With GFN1-xTB (tight binding), we obtain for Mo$_3$CrS$_4$Se$_4$ (space group No. 156) (uniaxially strained by +1.6% along [11$\bar{2}$0]) (remark: doubtful: it relaxed to a cell whose proportions differ from the given one's by over 8%) an E$_{strain}$ of 1.537 meV atom⁻¹ and a σ$_{uniaxial}$ (tensile > 0) of 1.721 GPa. Calculations on HfTa$_2$NbO$_8$ (space group No. 44) with DFT (PBE) yield a volume per atom of 12.2 Å³ per atom. Calculations on CuPt-ordered GaP$_{0.5}$As$_{0.5}$ (space group No. 160) with DFT (PBE) yield a lowest Γ-point phonon frequency excluding acoustic modes (imaginary reported as negative) of 69.10 cm⁻¹. With PET-OMat-S (machine-learned potential), we obtain for HfZr2CN2 (space group P-3m1) a formation energy from the elements of -1.57 eV/atom. With BLYP, we obtain for Hf$_3$Si$_3$N$_8$ (space group No. 174) a hole effective mass (harmonic mean over directions) of 3.174 m_0. With r2SCAN meta-GGA, we obtain for YLuO$_3$ (space group No. 156) (uniaxially strained by +1.6% along [0001]) a calculated VBM–CBM gap of 4.80 eV. With r2SCAN meta-GGA, we obtain for VZrTi$_2$N$_4$ (space group No. 12) a density of electronic states g(E) within roughly 0.2 eV on either side of the Fermi level of 0.341 states/eV per atom, a spin polarization P close to the Fermi level of -17.62 % and a largest local spin magnetic moment μ$_{spin}$ of 1.621 Bohr magnetons. With DFT (PBE), we obtain for SrAl$_6$HfO$_{12}$ (space group No. 5) (+0.75% biaxial strain parallel to (001)) a maximum distance from O to its first-shell neighbors of 1.851 Å and a strain component in the direction normal to (001) of -0.195 %. Calculations on K$_5$CuSb$_2$ (space group No. 166) (+2.4% biaxial strain parallel to (0001)) with DFT (PBEsol) yield a volume per atom of 36.4 Å³ per atom. Calculations on beta-cobalt aluminide with RPBE yield a formation energy from the elements of -0.58 eV/atom. As measured, it has a formation enthalpy of -110 kJ/mol (thermochemical measurement). Calculations on ordered Sn$_{0.5}$Si$_{0.5}$O$_2$ (space group No. 65) with GW (G₀W₀@PBEsol) yield a calculated VBM–CBM gap of 4.28 eV. Calculations on A15 vanadium-gallium with SCAN yield a net spin moment of 0.41 μB per atom. With DFT-LDA, we obtain for MnPtGa (space group No. 194) (-2.4% biaxial strain parallel to (0001)) a volume per atom of 13.4 Å³ per atom. In the lab, unstrained MnPtGa (P63/mmc) shows a volume of 15.08 Å³/atom (diffraction). With DFT (PBE), we obtain for ordered Ga$_{0.25}$Al$_{0.75}$N (space group No. 6) a calculated lowest direct bandgap of 3.591 eV. Measurements on Ga0.25Al0.75N (alloy, wurtzite, P63mc) find a band gap of 5.25 eV (film, 300 K, deep-UV photoluminescence). With DFT (PBE), we obtain for GaAlO$_3$ (space group No. 8) (uniaxially strained by +2% along [010]) a hole effective mass (harmonic mean over directions) of 4.118 m_0, an E$_{strain}$ of 3.385 meV atom⁻¹ and a σ$_{uniaxial}$ (tensile > 0) of 5.410 GPa. Calculations on TaNbO$_5$ (space group No. 31) with PET-MAD-S 1.6+D3(BJ) (machine-learned potential) yield a volume per atom of 13.8 Å³ per atom. With HSE06@PBE, we obtain for CsGaS$_2$-mC16 (uniaxially strained by -0.5% along [010]) a calculated lowest direct bandgap of 4.047 eV. Calculations on Co$_3$Pd$_5$Ni$_2$ (space group No. 156) (+3% [11$\bar{2}$0] uniaxial strain, lateral dimensions fixed) with DFT (PBE) yield a net spin moment of 0.84 μB per atom. Calculations on TiMoGe (space group No. 189) with DFT (PBEsol) yield a C$_{33}$ of 252.1 GPa, a C$_{44}$ of 77.29 GPa, a VRH Poisson's ratio of 0.341, a polycrystalline P-wave velocity of 5.943 km/s, a polycrystalline shear wave velocity of 2.919 km/s and a θ$_D$^el of 392.4 K. With SevenNet-l3i5+D3(BJ) (machine-learned potential), we obtain for 6H-CdI2 (space group P3m1) a volume per atom of 35.5 Å³ per atom. In the lab, CdI2 (R-3m) shows a volume of 35.47 Å³/atom (diffraction). Calculations on CdSnHg2S4 (space group Pmmm) with DFT (PBEsol) yield a density of electronic states g(E) within roughly 0.2 eV on either side of the Fermi level of 0.181 states/eV per atom. Calculations on a freestanding sheet of indium(I) iodide (-0.5% in-plane uniaxial strain perpendicular to the shortest lattice vector) with DFT (PBE) yield an average distance from each atom to its closest neighbor of 3.241 Å, a distance between the outermost atomic planes of 3.447 Å, a shortest In–X distance (X in the first shell) of 3.241 Å, a maximum distance from In to its first-shell neighbors of 3.497 Å and a lateral strain ε$_{lat}$ (in-plane) of 0.337 %. Calculations on a freestanding sheet of niobium diselenide (ε$_{biax}$ = +1.2% in plane) with DFT (PBE) yield an average distance from each atom to its closest neighbor of 2.625 Å, a distance between the outermost atomic planes of 3.330 Å, a shortest Nb–X distance (X in the first shell) of 2.625 Å and a maximum distance from Nb to its first-shell neighbors of 2.625 Å. Calculations on CoNi$_2$Si$_6$ (space group No. 71) (+0.75% biaxial strain parallel to (001)) with SevenNet-0 (machine-learned potential) yield an E$_{strain}$ of 0.555 meV atom⁻¹ and an average in-plane stress (tensile positive) of 0.937 GPa.